When PdS (P42/m) is measured, the volume is 17.07 Å³/atom (diffraction). PdS in P42/mmc was studied in PBEsol, where its volume equals 18.4 Å³/atom.